NH4ZrSnF7 (Pmna): calculated and measured properties

Volume
- calculated, r²SCAN: 11.34 Å³/atom
- measured: 11.67 Å³/atom (diffraction)